Experiment gives Cs2Nb4O11 (pyrochlore-like) a band gap of 3.7 eV. According to r²SCAN + SOC, Cs2Nb4O11 [Imma] has an E_g (r2SCAN+SOC) of 3.57 eV.

In experiments on Ba0.5Sr0.5TiO3 (alloy, Pm-3m), the optical gap is 3.2 eV (film, spin-coated at 8000 rpm on Si(100), annealed 850 C, reflectance Tauc plot). At the r²SCAN + SOC level, Ti2SrBaO6 [P4/mmm, No. 123] shows an E_g (r2SCAN+SOC) of 2.20 eV.

According to r²SCAN + SOC, C4H6N4O8 [P-1] has an E_g (r2SCAN+SOC) of 3.73 eV.

According to r²SCAN + SOC, In3PTe3 [Pmn2_1, No. 31] has an E_g (r2SCAN+SOC) of 0.23 eV.

According to r²SCAN + SOC, Zr2MgNa2Se6 [C2/m, No. 12] has an E_g (r2SCAN+SOC) of 1.17 eV.

According to r²SCAN + SOC, Ca(H2PO4)2·H2O [P-1, No. 2] has an E_g (r2SCAN+SOC) of 6.32 eV.

At the r²SCAN + SOC level, RaPbCl4 [P4/mmm] shows an E_g (r2SCAN+SOC) of 3.22 eV.

At the r²SCAN + SOC level, BePbSi2O6 [C2/c, No. 15] shows an E_g (r2SCAN+SOC) of 3.71 eV.

At the r²SCAN + SOC level, BaB2Se4 [I4/m, No. 87] shows an E_g (r2SCAN+SOC) of 2.52 eV.

At the r²SCAN + SOC level, InAl7N8 [Cm] shows an E_g (r2SCAN+SOC) of 3.77 eV.

In experiments on SiP (Cmc21), the band gap is 1.71 eV. According to r²SCAN + SOC, SiP [R3m] has an E_g (r2SCAN+SOC) of 0.52 eV.

At the r²SCAN + SOC level, SrBaTeS [R3m, No. 160] shows an E_g (r2SCAN+SOC) of 1.72 eV.

At the r²SCAN + SOC level, SrCuAlTe3 [P21/m] shows an E_g (r2SCAN+SOC) of 0.43 eV.

According to r²SCAN + SOC, Na2BeSnF6 [P1] has an E_g (r2SCAN+SOC) of 4.85 eV.

According to r²SCAN + SOC, CaTlF5 [C2/c, No. 15] has an E_g (r2SCAN+SOC) of 4.02 eV.

According to r²SCAN + SOC, Bi2Se2Cl7 [P4/n, No. 85] has an E_g (r2SCAN+SOC) of 1.62 eV.

At the r²SCAN + SOC level, Cs4Y3ScSe8 [R-3m] shows an E_g (r2SCAN+SOC) of 1.85 eV.

According to r²SCAN + SOC, NbAgTeO6 [P-31c, No. 163] has an E_g (r2SCAN+SOC) of 0.85 eV.

According to r²SCAN + SOC, PbCa3Te4 [Pmmm, No. 47] has an E_g (r2SCAN+SOC) of 1.52 eV.

Experiment gives ZrCuNaS3 (Cmcm) a band gap of 1.4 eV (powder, diffuse reflectance). According to r²SCAN + SOC, ZrCuNaS3 [Cmcm, No. 63] has an E_g (r2SCAN+SOC) of 0.79 eV.

At the r²SCAN + SOC level, Zn3TeO6 [R-3] shows an E_g (r2SCAN+SOC) of 2.12 eV.

According to r²SCAN + SOC, AgLaSeS [R-3m, No. 166] has an E_g (r2SCAN+SOC) of 2.07 eV.

At the r²SCAN + SOC level, MgBaO2 [P3_121, No. 152] shows an E_g (r2SCAN+SOC) of 3.78 eV.

At the r²SCAN + SOC level, K3Cr4O16P [Cc, No. 9] shows an E_g (r2SCAN+SOC) of 3.10 eV.

According to r²SCAN + SOC, AlZn2O2N [Cmc2_1, No. 36] has an E_g (r2SCAN+SOC) of 2.29 eV.

At the r²SCAN + SOC level, ZnCdSrO3 [P2_1/m, No. 11] shows an E_g (r2SCAN+SOC) of 1.72 eV.

At the r²SCAN + SOC level, TaMgLaSrO6 [F-43m, No. 216] shows an E_g (r2SCAN+SOC) of 3.80 eV.

At the r²SCAN + SOC level, ThBaAs2 [R-3m, No. 166] shows an E_g (r2SCAN+SOC) of 0.46 eV.

At the r²SCAN + SOC level, SnBaN2 [I-42d, No. 122] shows an E_g (r2SCAN+SOC) of 1.91 eV.

At the r²SCAN + SOC level, CaCe2PN5 [I4/mcm] shows an E_g (r2SCAN+SOC) of 0.58 eV.

According to r²SCAN + SOC, Sr4SbBr5 [Immm, No. 71] has an E_g (r2SCAN+SOC) of 1.65 eV.

According to r²SCAN + SOC, SrSeF6 [R-3m, No. 166] has an E_g (r2SCAN+SOC) of 4.21 eV.